At the PET-OMat-S (machine-learned potential) level, Ti2Nb2NiAl7 in Imm2 shows a lowest Γ-point phonon frequency excluding acoustic modes (imaginary reported as negative) of 86.82 1/cm.
According to HSE06, LiScRhSb in F-43m has a lowest Γ-point phonon frequency excluding acoustic modes (imaginary reported as negative) of 159.5 1/cm.
According to LDA, CS2 in Pnma has a lowest Γ-point phonon frequency excluding acoustic modes (imaginary reported as negative) of 29.95 1/cm.
At the SevenNet-l3i5 (machine-learned potential) level, Ba3ZnP2O in P4/mmm shows a lowest Γ-point phonon frequency excluding acoustic modes (imaginary reported as negative) of -117.9 1/cm.
According to PBEsol, Mn2Fe3Ni2 in I4mm (remark: doubtful) has a lowest Γ-point phonon frequency excluding acoustic modes (imaginary reported as negative) of 100.0 1/cm.
At the LDA level, Ga2SeS in R3m shows a lowest Γ-point phonon frequency excluding acoustic modes (imaginary reported as negative) of 63.76 1/cm.
At the PBEsol level, vacancy-ordered double perovskite Rb2PtCl6 (+1% biaxial strain parallel to (001)) shows a lowest Γ-point phonon frequency excluding acoustic modes (imaginary reported as negative) of 39.62 1/cm, a mean high-frequency relative permittivity of 3.304, a n_avg (long-wavelength limit, mean over directions) of 1.818 and an extraordinary minus ordinary refractive index of 0.001. Measurements on unstrained Rb2PtCl6 (Fm-3m) find a refractive index of 1.817 (powder, at 589 nm, grain immersion in white light).
At the PET-OMat-S+D3(BJ) (machine-learned potential) level, K2Sb2TeSe3 in P1 shows a lowest Γ-point phonon frequency excluding acoustic modes (imaginary reported as negative) of 33.83 1/cm.
According to PET-OMat-S (machine-learned potential), Co3Ni2Cu in P4mm has a lowest Γ-point phonon frequency excluding acoustic modes (imaginary reported as negative) of 101.7 1/cm.
At the r2SCAN level, AuGaClBr3 in P1 shows a lowest Γ-point phonon frequency excluding acoustic modes (imaginary reported as negative) of 29.33 1/cm.
At the PBEsol level, U2Cu2In in P4/mbm (remark: not the ground state) shows a lowest Γ-point phonon frequency excluding acoustic modes (imaginary reported as negative) of 23.74 1/cm.
At the PBEsol level, Sr2Pd4ZnPb3 in P-4m2 shows a lowest Γ-point phonon frequency excluding acoustic modes (imaginary reported as negative) of -32.61 1/cm.
According to HSE06+D3, CO2-III in Cmce (+1.5% biaxial strain in the (010) plane) has a lowest Γ-point phonon frequency excluding acoustic modes (imaginary reported as negative) of 49.51 1/cm.
At the r2SCAN level, TiCu2Al in P4/mmm shows a lowest Γ-point phonon frequency excluding acoustic modes (imaginary reported as negative) of 147.6 1/cm.
According to PBEsol, MgLa2SiO6 in R-3 has a lowest Γ-point phonon frequency excluding acoustic modes (imaginary reported as negative) of 36.46 1/cm.
At the EAM (force field) level, TiFe5 in F-43m shows a lowest Γ-point phonon frequency excluding acoustic modes (imaginary reported as negative) of 86.38 1/cm.
At the HSE06 level, BaPtPb3 in I4mm shows a lowest Γ-point phonon frequency excluding acoustic modes (imaginary reported as negative) of 40.83 1/cm.
According to rVV10, C30H36Br2N2O4 in P-1 (P = 0.5 GPa) (remark: doubtful: the cell isn't fully relaxed) has a lowest Γ-point phonon frequency excluding acoustic modes (imaginary reported as negative) of 32.57 1/cm.
At the MACE-MPA-0 (machine-learned potential) level, ZrMo2 in Fd-3m (lattice fixed to that of ZrCo2) shows a lowest Γ-point phonon frequency excluding acoustic modes (imaginary reported as negative) of 119.9 1/cm.
At the PET-OMat-S (machine-learned potential) level, Sr3Hf2S7 in I4/mmm shows a lowest Γ-point phonon frequency excluding acoustic modes (imaginary reported as negative) of -61.12 1/cm.
According to PBEsol, Na2ZnBr4 in Cmmm has a lowest Γ-point phonon frequency excluding acoustic modes (imaginary reported as negative) of 53.41 1/cm.
According to r2SCAN, V2Mn4GeSi in P4/mmm has a lowest Γ-point phonon frequency excluding acoustic modes (imaginary reported as negative) of 182.6 1/cm.
According to HSE06+D3(BJ), TaI3Br in C2/m has a lowest Γ-point phonon frequency excluding acoustic modes (imaginary reported as negative) of 43.52 1/cm.
According to PBEsol, Be3Cd3SeTe5 in P3m1 has a lowest Γ-point phonon frequency excluding acoustic modes (imaginary reported as negative) of 21.17 1/cm.
According to PET-OMAD-S (machine-learned potential), V4Re3 in I4/mmm has a lowest Γ-point phonon frequency excluding acoustic modes (imaginary reported as negative) of 73.74 1/cm.
At the rigid-ion Morse (force field) level, CaZrO3 in P4/mbm shows a lowest Γ-point phonon frequency excluding acoustic modes (imaginary reported as negative) of -27.91 1/cm.
At the HSE06 level, Pd5Ag2Se in I4mm shows a lowest Γ-point phonon frequency excluding acoustic modes (imaginary reported as negative) of 44.01 1/cm.
According to EAM (force field), Fe3CoPt4 in C2/m has a lowest Γ-point phonon frequency excluding acoustic modes (imaginary reported as negative) of 69.65 1/cm.
According to PBEsol, Be2Zn3S5 in R3m has a lowest Γ-point phonon frequency excluding acoustic modes (imaginary reported as negative) of 54.74 1/cm.
According to PET-OMat-S (machine-learned potential), Ni8AgAl3 in P-6m2 has a lowest Γ-point phonon frequency excluding acoustic modes (imaginary reported as negative) of -108.1 1/cm.
According to r2SCAN, K2HfTaO6 in P4/mmm has a lowest Γ-point phonon frequency excluding acoustic modes (imaginary reported as negative) of 31.20 1/cm.
According to MACE-MPA-0 (machine-learned potential), Hf5Mn4Ru in P4/mmm has a lowest Γ-point phonon frequency excluding acoustic modes (imaginary reported as negative) of 47.38 1/cm.